Q: What does PBE+D3 give for ZnS (P6222, hexagonal)?
A: The volume is 18.1 Å³ per atom.
Measurements on ZnS (P63mc) find a volume of 19.81 Å³/atom (diffraction).

Q: What does PBEsol give for Sc2ZnSn (P4/mmm, tetragonal)?
A: The formation energy is -0.50 eV per atom.